Computed values

At the r2SCAN level, FeRuPtAu5 [Pmm2] shows a magnetic moment of 0.68 Bohr magnetons per atom.
At the PBEsol level, InFeRh4Al2 [P4/mmm] (remark: not the ground state) shows a magnetic moment of 0.51 Bohr magnetons per atom.
At the r2SCAN level, CrAl3 [I4/mmm] (-2% [001] uniaxial strain) (remark: not the ground state) shows a magnetic moment of 0.65 Bohr magnetons per atom.
According to HSE06+D3(BJ), AuCoCl3 [Cmc2_1] (at the lattice parameters of AgCoCl3) has a magnetic moment of 0.60 Bohr magnetons per atom.
At the PBEsol level, Sr3Cu2Fe2O5S2 [I4/mmm] (+2% biaxial strain parallel to (001)) shows a magnetic moment of 0.53 Bohr magnetons per atom.
At the r2SCAN level, MoCoPt2 [P4/mmm] shows a magnetic moment of 0.67 Bohr magnetons per atom.
At the r2SCAN level, TiMnCoGa [F-43m] (-1.6% biaxial strain parallel to (001)) (remark: doubtful) shows a magnetic moment of 1.07 Bohr magnetons per atom.
According to r2SCAN, Mn2PtCu8 [C2/m] (remark: not the ground state) has a magnetic moment of 0.76 Bohr magnetons per atom.
At the SOGGA level, TiNiSi-type MnCoGe (shear strain of +3.38% between the [100] and [001] directions) shows a magnetic moment of 1.20 Bohr magnetons per atom. As measured, unstrained MnCoGe (Pnma) has a saturation moment per atom of 1.387 μB (polycrystal, 5 K, SQUID magnetometry).
At the PBEsol level, Yb2NiPdSb2 [P-4m2] (remark: doubtful: the cells may be in different spin or electronic states, so their differences needn't come from the stated change) shows a magnetic moment of 0.10 Bohr magnetons per atom.
At the HSE06 level, Ca2Co2Cu [Immm] (two-up, one-down spin sequence) (remark: doubtful: the run may have ended in a false, metastable or unconverged electronic or spin state) shows a magnetic moment of 0.20 Bohr magnetons per atom.
According to HSE12s, Ni3In [P63/mmc] (at 4 GPa) has a magnetic moment of 0.56 Bohr magnetons per atom.
According to PBEsol, Co4Ni3 [I4/mmm] has a magnetic moment of 1.19 Bohr magnetons per atom.
According to PBEsol, MgZnV2O6 [Amm2] (two-up, one-down spin sequence) has a magnetic moment of 0.07 Bohr magnetons per atom.
At the SOGGA level, MnFe14Si [Cmmm] shows a magnetic moment of 1.84 Bohr magnetons per atom.
According to r2SCAN, FeH3 [Pm-3m] has a magnetic moment of 0.19 Bohr magnetons per atom.